| Formula | Space group | experimental value | Theory | Result |
|---|---|---|---|---|
| MgV3P4O14 | P21/c | - | r²SCAN+U | EFG tensor eigenvalue V_zz for Mg 1.98 ×10²¹ V/m²; η of the EFG at Mg 0.58; absolute value of eQV_zz/h at the magnesium nucleus 9.53 MHz; highest ν_NQR(Mg) 2.70 MHz |
| CaHfAs2 | R-3m | - | r2SCAN | EFG tensor eigenvalue V_zz for Ca -0.09 ×10²¹ V/m²; η of the EFG at Ca 0.00; absolute value of eQV_zz/h at the calcium nucleus 0.090 MHz; highest ν_NQR(Ca) 0.019 MHz; EFG tensor eigenvalue V_zz for Hf -4.64 ×10²¹ V/m²; η of the EFG at Hf 0.00 |
| PtTi6Sb | Pm-3 | - | r2SCAN | EFG tensor eigenvalue V_zz for Ti -4.01 ×10²¹ V/m²; η of the EFG at Ti 0.20; absolute value of eQV_zz/h at the titanium nucleus 23.9 MHz; highest ν_NQR(Ti) 5.11 MHz; EFG tensor eigenvalue V_zz for Sb 0.20 ×10²¹ V/m²; η of the EFG at Sb 0.65 |
| r-BN | - | BN (P63/mmc): quadrupole coupling 2.922 MHz (for B, for ¹¹B, at room temperature, by nuclear quadrupole resonance, on a flake about 30 nm thick) | r²SCAN+rVV10 | EFG tensor eigenvalue V_zz for B 2.93 ×10²¹ V/m²; η of the EFG at B 0.00; absolute value of eQV_zz/h at the boron nucleus 2.87 MHz; highest ν_NQR(B) 1.44 MHz; EFG tensor eigenvalue V_zz for N -0.22 ×10²¹ V/m²; η of the EFG at N 0.00 |
| AlAu5Cu | Cmcm | - | r2SCAN | EFG tensor eigenvalue V_zz for Cu -3.26 ×10²¹ V/m²; η of the EFG at Cu 0.47; absolute value of eQV_zz/h at the copper nucleus 17.3 MHz; highest ν_NQR(Cu) 8.99 MHz; EFG tensor eigenvalue V_zz for Al 2.97 ×10²¹ V/m²; η of the EFG at Al 0.44 |
| ZrTi5Ir6 | Immm | - | r2SCAN | EFG tensor eigenvalue V_zz for Zr -5.53 ×10²¹ V/m²; η of the EFG at Zr 0.61; absolute value of eQV_zz/h at the zirconium nucleus 23.5 MHz; highest ν_NQR(Zr) 6.64 MHz |
| BiGa2Sr5 | I4/mcm | - | r2SCAN | EFG tensor eigenvalue V_zz for Ga 4.28 ×10²¹ V/m²; η of the EFG at Ga 0.48; absolute value of eQV_zz/h at the gallium nucleus 17.7 MHz; highest ν_NQR(Ga) 9.17 MHz; EFG tensor eigenvalue V_zz for Bi 6.44 ×10²¹ V/m²; η of the EFG at Bi 0.00 |
| AgKH2 | I-42d | - | r2SCAN | EFG tensor eigenvalue V_zz for K 0.59 ×10²¹ V/m²; η of the EFG at K 0.00; absolute value of eQV_zz/h at the potassium nucleus 0.855 MHz; highest ν_NQR(K) 0.427 MHz; EFG tensor eigenvalue V_zz for Ag 2.09 ×10²¹ V/m²; η of the EFG at Ag 0.00 |
| NiBiRbCl6 | P312 | - | r²SCAN+U+rVV10 | EFG tensor eigenvalue V_zz for Cl -9.17 ×10²¹ V/m²; η of the EFG at Cl 0.52; absolute value of eQV_zz/h at the chlorine nucleus 18.1 MHz; highest ν_NQR(Cl) 9.45 MHz |
| Ba2I3Br | C2/m | - | r²SCAN+rVV10 | EFG tensor eigenvalue V_zz for Br -1.13 ×10²¹ V/m²; η of the EFG at Br 0.99; absolute value of eQV_zz/h at the bromine nucleus 8.42 MHz; highest ν_NQR(Br) 4.85 MHz |
| Cu2NdGe2 | I4/mmm | - | r2SCAN | EFG tensor eigenvalue V_zz for Cu -1.05 ×10²¹ V/m²; η of the EFG at Cu 0.00; absolute value of eQV_zz/h at the copper nucleus 5.59 MHz; highest ν_NQR(Cu) 2.80 MHz; EFG tensor eigenvalue V_zz for Ge 6.72 ×10²¹ V/m²; η of the EFG at Ge 0.00 |
| VAlO4 | I-4 | - | r2SCAN | EFG tensor eigenvalue V_zz for Al 0.00 ×10²¹ V/m²; EFG tensor eigenvalue V_zz for V -0.128 ×10²¹ V/m²; η of the EFG at V 0.00; absolute value of eQV_zz/h at the vanadium nucleus 0.161 MHz; highest ν_NQR(V) 0.035 MHz; EFG tensor eigenvalue V_zz for O 4.22 ×10²¹ V/m² |
| BaSrMgAsP | Cmc21 | - | r²SCAN+rVV10 | EFG tensor eigenvalue V_zz for As -5.10 ×10²¹ V/m²; η of the EFG at As 0.23; absolute value of eQV_zz/h at the arsenic nucleus 38.3 MHz; highest ν_NQR(As) 19.3 MHz; EFG tensor eigenvalue V_zz for P 3.58 ×10²¹ V/m²; η of the EFG at P 0.57 |
| Ga2Mo2Y | I4/mmm | - | r2SCAN | EFG tensor eigenvalue V_zz for Ga -1.93 ×10²¹ V/m²; η of the EFG at Ga 0.00; absolute value of eQV_zz/h at the gallium nucleus 8.00 MHz; highest ν_NQR(Ga) 4.00 MHz |
| Pd2MgTe | P4/mmm | - | r2SCAN | EFG tensor eigenvalue V_zz for Mg -1.58 ×10²¹ V/m²; η of the EFG at Mg 0.00; absolute value of eQV_zz/h at the magnesium nucleus 7.60 MHz; highest ν_NQR(Mg) 2.28 MHz; EFG tensor eigenvalue V_zz for Pd 3.88 ×10²¹ V/m²; η of the EFG at Pd 0.00 |
| Ca2Pt2Sn3 | C2/m | - | r2SCAN | EFG tensor eigenvalue V_zz for Ca -2.08 ×10²¹ V/m²; η of the EFG at Ca 0.82; absolute value of eQV_zz/h at the calcium nucleus 2.05 MHz; highest ν_NQR(Ca) 0.407 MHz |
| Ag6MnF12 | R-3 | - | r²SCAN+U | EFG tensor eigenvalue V_zz for Ag 2.48 ×10²¹ V/m²; η of the EFG at Ag 0.44; EFG tensor eigenvalue V_zz for Mn 0.20 ×10²¹ V/m²; η of the EFG at Mn 0.00; absolute value of eQV_zz/h at the manganese nucleus 1.61 MHz; highest ν_NQR(Mn) 0.482 MHz |
| Na2TbYSe4 | P2/m | - | r²SCAN+rVV10 | EFG tensor eigenvalue V_zz for Y 0.65 ×10²¹ V/m²; η of the EFG at Y 0.04 |
| HfZrSn4 | Amm2 | - | r2SCAN | EFG tensor eigenvalue V_zz for Hf -2.56 ×10²¹ V/m²; η of the EFG at Hf 0.27; absolute value of eQV_zz/h at the hafnium nucleus 208 MHz; highest ν_NQR(Hf) 44.3 MHz; EFG tensor eigenvalue V_zz for Zr -0.39 ×10²¹ V/m²; η of the EFG at Zr 0.90 |
| RhLaCN | P4/nmm | - | r2SCAN | EFG tensor eigenvalue V_zz for La -7.60 ×10²¹ V/m²; η of the EFG at La 0.00; absolute value of eQV_zz/h at the lanthanum nucleus 37.9 MHz; highest ν_NQR(La) 8.12 MHz; EFG tensor eigenvalue V_zz for Rh 4.57 ×10²¹ V/m²; η of the EFG at Rh 0.00 |
| CuSbAsTe | R-3m | - | r²SCAN+rVV10 | EFG tensor eigenvalue V_zz for Te -6.15 ×10²¹ V/m²; η of the EFG at Te 0.00 |
| Sr7Sb3N2 | I4/mmm | - | r²SCAN+rVV10 | EFG tensor eigenvalue V_zz for N 0.56 ×10²¹ V/m²; η of the EFG at N 0.00; absolute value of eQV_zz/h at the nitrogen nucleus 0.279 MHz; highest ν_NQR(N) 0.209 MHz |
| CsNaThBr6 | P-31c | - | r²SCAN+rVV10 | EFG tensor eigenvalue V_zz for Br 6.69 ×10²¹ V/m²; η of the EFG at Br 0.28; absolute value of eQV_zz/h at the bromine nucleus 49.9 MHz; highest ν_NQR(Br) 25.3 MHz |
| Sr5BaAs4 | C2/m | - | r²SCAN+rVV10 | EFG tensor eigenvalue V_zz for Ba 16.5 ×10²¹ V/m²; η of the EFG at Ba 0.37; absolute value of eQV_zz/h at the barium nucleus 94.4 MHz; highest ν_NQR(Ba) 48.3 MHz |
| Gd3CoAl3Ge2 | P-62m | - | r2SCAN | EFG tensor eigenvalue V_zz for Ge -10.3 ×10²¹ V/m²; η of the EFG at Ge 0.00; absolute value of eQV_zz/h at the germanium nucleus 48.7 MHz; highest ν_NQR(Ge) 8.12 MHz |
| SnRbSeS2 | P-1 | - | r²SCAN+rVV10 | EFG tensor eigenvalue V_zz for Rb 2.34 ×10²¹ V/m²; η of the EFG at Rb 0.19; absolute value of eQV_zz/h at the rubidium nucleus 7.57 MHz; highest ν_NQR(Rb) 3.81 MHz; EFG tensor eigenvalue V_zz for Sn -6.04 ×10²¹ V/m²; η of the EFG at Sn 0.61 |
| V6AgO15 | P-1 | - | r²SCAN+U | EFG tensor eigenvalue V_zz for Ag -3.29 ×10²¹ V/m²; η of the EFG at Ag 0.59 |
| SnAu6Li5 | Immm | - | r2SCAN | EFG tensor eigenvalue V_zz for Sn 2.24 ×10²¹ V/m²; η of the EFG at Sn 0.18 |
| Y4CoRu | C2/c | - | r2SCAN | EFG tensor eigenvalue V_zz for Co 2.19 ×10²¹ V/m²; η of the EFG at Co 0.69; absolute value of eQV_zz/h at the cobalt nucleus 22.2 MHz; highest ν_NQR(Co) 4.52 MHz; EFG tensor eigenvalue V_zz for Ru 4.90 ×10²¹ V/m²; η of the EFG at Ru 0.08 |
| Cs2Ag2ZrTe4 | C222 | - | r²SCAN+rVV10 | EFG tensor eigenvalue V_zz for Cs -3.10 ×10²¹ V/m²; η of the EFG at Cs 0.33; absolute value of eQV_zz/h at the cesium nucleus 0.257 MHz; highest ν_NQR(Cs) 0.055 MHz; EFG tensor eigenvalue V_zz for Zr 0.081 ×10²¹ V/m²; η of the EFG at Zr 0.75 |
| ZnCu6Y2 | P-3m1 | - | r2SCAN | EFG tensor eigenvalue V_zz for Zn 0.52 ×10²¹ V/m²; η of the EFG at Zn 0.00; absolute value of eQV_zz/h at the zinc nucleus 1.52 MHz; highest ν_NQR(Zn) 0.456 MHz |
| HfScAgS4 | Imma | - | r2SCAN | EFG tensor eigenvalue V_zz for Hf -7.24 ×10²¹ V/m²; η of the EFG at Hf 0.32; absolute value of eQV_zz/h at the hafnium nucleus 590 MHz; highest ν_NQR(Hf) 125 MHz |